TaLaO₄ (P4̄m2, No. 115) by SevenNet-l3i5 (machine-learned potential) => atomic volume 12.8 A^3/atom [measured: TaLaO4 (Cmc21): volume 13.70 Å³/atom (diffraction)]
NbVSe₄ (Cmmm, No. 65), -2% biaxial strain in the (001) plane by MS2 => net magnetization 0.27 μB/atom
Hf₂SSe₂Te (Cm, No. 8), +2.4% uniaxial strain along [001], other dimensions held by PBE+D3(BJ) (remark: doubtful) => mean density of states in a window of roughly ±0.4 eV centred on EF 0.142 states/eV per atom
ZnO (F4̄3m, No. 216), +3% uniaxial strain along [111] by GGA-PBEsol => lowest zone-center optical phonon frequency (negative if imaginary) 374.6 cm-1
rocksalt HfC (Fm3̄m, No. 225) by PET-OMAD-S (machine-learned potential) (remark: without LO-TO splitting) => highest phonon wavenumber at q = 0 (without LO–TO splitting) 401 cm-1
Pt₃CoGe₂Si₂ (Pm, No. 6) by WC (remark: doubtful: it includes the strain energy of another functional's geometry) => E_form -0.57 eV per atom
PbCdS₂ (P4/mmm, No. 123), at 4 GPa by LDA => mean density of states in a window of roughly ±0.2 eV centred on EF 0.138 states/eV per atom
Ta₂Cl (C2/m, No. 12) by PET-MAD-S 1.6 (machine-learned potential) => bulk elastic modulus 128 GPa
InKTe₂ (I4/mcm, No. 140) by GGA-PBE => hole eff. mass (directional harmonic avg.) 0.643 mₑ
Sn₂GeSiO₈ (Pmmm, No. 47) by GGA-PBE => hole eff. mass (directional harmonic avg.) 1.644 mₑ
orthorhombic NiTiSi, +3% uniaxial strain along [010], other dimensions held by MACE-MPA-0 (machine-learned potential) => strain energy per atom 8.231 meV/atom, stress along the uniaxial loading direction (positive for tension) 6.423 GPa
VTaS₅ (Pm, No. 6), at 12 GPa by LDA => mean density of states in a window of roughly ±0.2 eV centred on EF 0.591 states/eV per atom
PbHgRh₂Li₄ (R3m, No. 160) by LAK => calculated energy gap 0.00 eV
Co₂RhTa (P4/mmm, No. 123), +1.5% biaxial strain in the (100) plane, other dimensions held by GGA-PBEsol => mean nearest-neighbour (NN) spacing 2.617 Å, minimum first-shell coordination distance d_min of Ta 2.617 Å, largest Ta–ligand distance in the first coordination shell 2.639 Å
Fe₃YCa₂O₈ (P4/mmm, No. 123) by PBE+U => max. atomic spin moment ms 4.170 Bohr magnetons
Sc₅Si₃ (P6₃/mcm, No. 193) by PET-OMat-S (machine-learned potential) => atomic volume 19.6 A^3/atom
Ni2CuSn (Ama2), +0.5% biaxial strain in the (001) plane by GGA-PBE => atomic volume 13.7 A^3/atom [measured: unstrained Ni2CuSn (Fm-3m): volume 13.05 Å³/atom (diffraction)]
Cd7S5Se2 (R3m), -1.5% biaxial strain in the (0001) plane by GGA-PBE => atomic volume 26.7 A^3/atom
Y3TaO7 (Cmcm) by GGA-PBE => largest Y–ligand distance in the first coordination shell 2.627 Å
beta-Ge₃N₄ by HSE06@PBE => calculated energy gap 3.26 eV
CaCO3 (Ama2), +2% biaxial strain in the (001) plane, other dimensions held by GGA-PBE => mean nearest-neighbour (NN) spacing 1.520 Å, minimum first-shell coordination distance d_min of Ca 2.395 Å, largest Ca–ligand distance in the first coordination shell 2.490 Å
Hg2PF (R3m), at 4.5 GPa by MACE-MPA-0 (machine-learned potential) => atomic volume 18.5 A^3/atom
Sn₄S₇Se (R3m, No. 160), +0.75% uniaxial strain along [1-100] by GGA-PBE => mean transverse normal strain -0.164 %
rock-salt LiCl (Fm-3m), -1% biaxial strain in the (001) plane by PBE+D3(BJ) => calculated energy gap 6.72 eV [measured: unstrained LiCl (NaCl structure, Fm-3m): band gap 9.4 eV]
Nb₂Zr₂HfO₁₀ (R3̄m, No. 166) by GGA-PBE => density ρ 7.229 g cm⁻³, mean nearest-neighbour (NN) spacing 2.179 Å, a-axis length 3.575 Å, unit-cell edge length c 44.00 Å, average distance from the Nb site to its 8 nearest neighbors 2.175 Å
GeInSbTe4, sheet by HSE (remark: doubtful) => ionization potential (IP) 5.56 eV
W₄TaCN₄ (P6̄m2, No. 187) by PET-OMAD-S (machine-learned potential) (remark: without LO-TO splitting) => highest phonon wavenumber at q = 0 (without LO–TO splitting) 669 cm-1
SnZrHfGeO₈ (Pm, No. 6), -1.5% uniaxial strain along [001], other dimensions held by PET-OMat-S (machine-learned potential) => strain energy per atom 2.185 meV/atom, stress along the uniaxial loading direction (positive for tension) -3.905 GPa
Hg8S5Se3 (P3m1) by PET-OMat-S (machine-learned potential) => bulk elastic modulus 45 GPa
In₂KCP (P4mm, No. 99) by LDA (remark: doubtful: it relaxed to a cell whose proportions differ from the given one's by over 8%) => bulk elastic modulus 33 GPa
Cd₃S₂Se (P3m1, No. 156), -1% biaxial strain in the (0001) plane by GGA-PBE => strain component in the direction normal to (0001) 0.848 %
VPtGeSi (Pm, No. 6) by SCAN => calculated energy gap 0.00 eV